DFT results

Calculations on trigonal SnGe2SeTe2 (No. 156) with LDA yield a formation energy per atom of -0.20 eV/atom.

Calculations on monoclinic I3ClF12 (No. 8) with LDA (remark: doubtful) yield a me* of 3.43 m_e.

Calculations on a two-dimensional crystal of 3R-MoS2 (No. 160) (N = 3 layers) with r2SCAN (remark: doubtful) yield a valence band maximum below the vacuum level of 5.33 eV. Measurements on MoS2 (2H monolayer, P63/mmc) find an ionisation energy of 6.02 eV (monolayer, UPS).

Calculations on the (11-20) surface of CdZnSSe (P3m1) (4.1 Å film) with PBE yield a computed minimum direct band gap of 2.494 eV. Experimentally, Cd0.5Zn0.5S0.5Se0.5 (wurtzite, P63mc) has a band gap of 2.45 eV (film, 300 K, optical transmission).